Computed values

| compound | symmetry | method | result | lab value |
|---|---|---|---|---|
| Mg3Pt2ZnGa3 | No. 189 | r2SCAN | mass per unit volume 8.385 g/cm^3; mean nearest-neighbour (NN) spacing 2.680 Å; unit-cell edge length a 7.404 Å; cell parameter along the c axis 3.077 Å; average nearest-neighbor distance at the 9-coordinate Zn site 2.718 Å | - |
| K6Au4BrCl | I4/mmm | r2SCAN | mass per unit volume 5.250 g/cm^3; mean nearest-neighbour (NN) spacing 3.361 Å; unit-cell edge length a 5.506 Å; cell parameter along the c axis 23.74 Å; K-site bond distance averaged over the first neighbor shell 3.561 Å | - |
| YNbN2 | No. 166 | r2SCAN | mass per unit volume 7.102 g/cm^3; mean nearest-neighbour (NN) spacing 2.271 Å; unit-cell edge length a 3.247 Å; cell parameter along the c axis 16.12 Å; average nearest-neighbor distance at the 6-coordinate Nb site 2.234 Å | - |
| LiSr4B3N6 | No. 229 | HSE06 | mass per unit volume 3.806 g/cm^3; mean nearest-neighbour (NN) spacing 1.798 Å; unit-cell edge length a 7.450 Å; average nearest-neighbor distance at the 6-coordinate Sr site 2.686 Å | density 3.797 g/cm³ (cubic, X-ray density), a = 7.456 Å (X-ray diffraction) |
| ordered In0.5Al0.5N | No. 160 | HSE06 | mass per unit volume 5.480 g/cm^3; mean nearest-neighbour (NN) spacing 1.967 Å; unit-cell edge length a 3.299 Å; cell parameter along the c axis 32.75 Å; average nearest-neighbor distance at the 4-coordinate N site 2.033 Å | - |
| Ta2HfSi3C6 | No. 156 | r2SCAN | mass per unit volume 7.709 g/cm^3; mean nearest-neighbour (NN) spacing 1.971 Å; unit-cell edge length a 3.243 Å; cell parameter along the c axis 16.47 Å; average nearest-neighbor distance at the 4-coordinate Hf site 2.124 Å | - |
| YAgZrS4 | No. 74 | r2SCAN | mass per unit volume 4.173 g/cm^3; mean nearest-neighbour (NN) spacing 2.572 Å; unit-cell edge length a 7.613 Å; b 7.894 Å; cell parameter along the c axis 11.02 Å; average nearest-neighbor distance at the 6-coordinate Zr site 2.586 Å | - |
| Ba2BO3Br | P321 | r2SCAN | mass per unit volume 3.915 g/cm^3; mean nearest-neighbour (NN) spacing 2.019 Å; unit-cell edge length a 5.263 Å; cell parameter along the c axis 7.308 Å; mean interatomic distance between barium and its 3 nearest neighbouring atoms 2.485 Å | - |
| Ir8PdPt | No. 83 | r2SCAN | mass per unit volume 21.28 g/cm^3; mean nearest-neighbour (NN) spacing 2.690 Å; unit-cell edge length a 6.100 Å; cell parameter along the c axis 3.858 Å; mean interatomic distance between platinum and its 12 nearest neighbouring atoms 2.734 Å; mean interatomic distance between palladium and its 12 nearest neighbouring atoms 2.738 Å | - |
| CoCuTi2 | No. 44 | PBEsol | mass per unit volume 6.806 g/cm^3; mean nearest-neighbour (NN) spacing 2.500 Å; unit-cell edge length a 3.026 Å; b 4.094 Å; cell parameter along the c axis 8.594 Å; average nearest-neighbor distance at the 12-coordinate Ti site 2.712 Å | - |
| TiVS2Te2 | No. 187 | r2SCAN+rVV10 | mass per unit volume 5.169 g/cm^3; mean nearest-neighbour (NN) spacing 2.578 Å; unit-cell edge length a 3.452 Å; cell parameter along the c axis 13.02 Å; average nearest-neighbor distance at the 6-coordinate V site 2.680 Å | - |
| AuAgCu2 | I4/mmm | r2SCAN | mass per unit volume 12.41 g/cm^3; mean nearest-neighbour (NN) spacing 2.684 Å; unit-cell edge length a 4.051 Å; cell parameter along the c axis 7.042 Å; average nearest-neighbor distance at the 12-coordinate Au site 2.744 Å | - |
| SiBiSe3 | No. 162 | HSE06+D3 | mass per unit volume 5.619 g/cm^3; mean nearest-neighbour (NN) spacing 2.418 Å; unit-cell edge length a 6.785 Å; cell parameter along the c axis 7.026 Å; Se-site bond distance averaged over the first neighbor shell 2.282 Å | - |
| InGaAl2P2Sb2 | No. 3 | HSE06 | mass per unit volume 4.373 g/cm^3; mean nearest-neighbour (NN) spacing 2.497 Å; unit-cell edge length a 5.890 Å; b 5.934 Å; cell parameter along the c axis 5.910 Å; angle β between the conventional lattice vectors a and c 90.36 deg | - |
| BaHOBr | P63mc | r2SCAN | mass per unit volume 4.085 g/cm^3; mean nearest-neighbour (NN) spacing 1.926 Å; unit-cell edge length a 4.478 Å; cell parameter along the c axis 10.96 Å; average nearest-neighbor distance at the 3-coordinate Ba site 2.667 Å | - |
| GaOCl | No. 11 | r2SCAN+D3(BJ) | mass per unit volume 3.689 g/cm^3; mean nearest-neighbour (NN) spacing 1.957 Å; unit-cell edge length a 5.583 Å; b 3.339 Å; cell parameter along the c axis 6.367 Å; angle β between the conventional lattice vectors a and c 113.2 deg | - |